At the PBEsol level, lithium iron telluride (Li2FeTe2) (P-4m2, no. 115) (+0.5% biaxial strain in the (001) plane) (remark: not the ground state) shows a magnetization M of 0.8 Bohr magnetons per atom.

According to PBE, indium gallium nitride (InGaN2) (R3m, no. 160) (-1.2% biaxial strain in the (0001) plane) has a unit cell dimension a of 3.353 Å, a cell length c of 16.84 Å, a mass density of 6.457 g/cm³, an average nearest-neighbor distance ⟨dNN⟩ of 2.008 Å, a d_min(Ga–first shell) of 1.939 Å and a distance from Ga to its farthest first-shell neighbor of 2.033 Å.

According to PBE, Al2GaAs2Sb (P3m1, no. 156) has an enthalpy of formation of -0.3 eV atom⁻¹.

At the r2SCAN level, Cd2Mg2Se3Te (P3m1, no. 156) (+3.6% biaxial strain in the (0001) plane) shows a calculated lowest direct bandgap of 1.527 eV.

According to PBE, YAlN2 (P4/mmm) has an average electron effective mass of 0.09 mₑ.

According to r2SCAN, NbWTi2O8 (Immm) has an electronic density of states near the Fermi level (within about 0.4 eV) of 0.475 states/eV per atom.

At the PBE level, an atomically thin sheet of Sn2ZrSSe5 (remark: doubtful) shows an E_vac − E_VBM of 5.8 eV.

At the PBE level, a sheet of Bi2SSe2 shows an enthalpy of formation of -0.4 eV atom⁻¹.

According to rigid-ion Morse (force field), wurtzite MgO (P63mc) (remark: without LO-TO splitting) has a maximum zone-center phonon frequency (no LO-TO splitting) of 611 cm⁻¹. In experiments on MgO (rocksalt, Fm-3m), the highest zone-centre phonon is 396.5 cm⁻¹ (single crystal, 295 K, infrared reflectance).

According to PBE, manganese iron oxide (MnFeO3) (R3c, no. 161) (remark: doubtful) has an electronic density of states near the Fermi level (within about 0.2 eV) of 0.709 states/eV per atom and a spin polarisation in the vicinity of the Fermi level of -37.08 %.

At the PET-OMat-S (machine-learned potential) level, an atomically thin sheet of FeNiPBr (+1.6% uniaxial strain in its plane, at right angles to a shortest lattice vector) shows a wavenumber of the lowest-lying optical phonon at the Brillouin zone centre (negative if imaginary) of 92.54 cm⁻¹.

According to r2SCAN, MgGeNAs (P3m1, no. 156) has an orientationally averaged effective hole mass (harmonic average) of 0.225 mₑ.

At the PBE level, Mn2Au2AsSb (P4mm, no. 99) shows a magnetization M of 0.1 Bohr magnetons per atom.

According to PET-OMat-S+D3(BJ) (machine-learned potential), mullite-type Al4Bi2O9 (+4.5% shear strain between [001] and [010]) has a strain-induced change in total energy of 6.242 meV/atom and a shear stress component of 3.739 GPa.

At the PBE level, cesium gold bromide (CsAuBr3) (I4/mmm, no. 139) (on the lattice of CsAuI3) shows a calculated band gap of 1.2 eV. When unstrained CsAuBr3 (distorted perovskite, I4/mmm) is measured, the optical gap is 1.6 eV (optical reflectivity).

According to MACE-MPA-0 (machine-learned potential), TiGeSiO6 (P2, no. 3) (-1.2% uniaxial strain along [001]) has an atomic volume of 17 Å3/atom.